Simulation summary

EAM (force field) run on B19 TiAu [Pmma] finished: average volume per atom = 17.9 A^3/atom; vs experiment: TiAu (Pm-3m): volume = 17.23 Å³/atom (diffraction)
PBEsol run on Si11C [Cm], neutral silicon vacancy (site 2 of 11), 36-atom cell finished: electronic density of states near the Fermi level (within about 0.4 eV) = 0.164 states/eV per atom
PBEsol run on Cd2SeTe [Pmn2_1] finished: calculated electronic band gap = 0.32 eV
PBE+D3(BJ) run on Ga2GeSiO7 [Cm], (010) surface plane, 12.2 Å film finished: surface energy σ = 1.55 J/m2
optB88-vdW run on CaBe2Ge2 [P4/nmm], neutral beryllium-on-germanium antisite (4-fold site), 30-atom cell, from the pure elements (remark: doubtful: it includes the strain energy of another functional's geometry) finished: E_form = 0.54 eV
LDA run on SrAgAs [P63/mmc], (11-20) surface, 6.7 Å film finished: surface energy σ = 1.08 J/m2
r2SCAN run on Hf2SnSiO8 [I-4m2] finished: average volume per atom = 11.9 A^3/atom
LDA run on HfTiSn2S5Se3 [Pm] finished: calculated electronic band gap = 0.00 eV
LDA run on CdHg2S3 [P3m1], neutral mercury vacancy (site 1 of 2), 24-atom cell, from the pure elements finished: E_form = 2.52 eV
HSE06@PBE run on Cs2SnBr2I4 [I4/mmm], (101) surface, 13.6 Å film finished: calculated direct gap Eg,dir = 1.404 eV; vs experiment: Cs2SnBr2I4 (alloy, Fm-3m): optical gap = 1.4 eV (film, UV-vis-NIR absorption edge)
PBE+D3(BJ) run on lithium fluoride [Fm-3m], (110) surface plane, 12.9 Å film (remark: doubtful: it includes the strain energy of another functional's geometry) finished: surface energy σ = 1.13 J/m2; vs experiment: LiF (Fm-3m): surface energy = 0.34 J/m² (experimental)
LDA run on ScAl2In3N6 [P2/m] (remark: doubtful: it includes the strain energy of another functional's geometry) finished: ΔH_mix relative to ScInN2 (P2/m) and AlInN2 (P2/m) = 41.34 meV/atom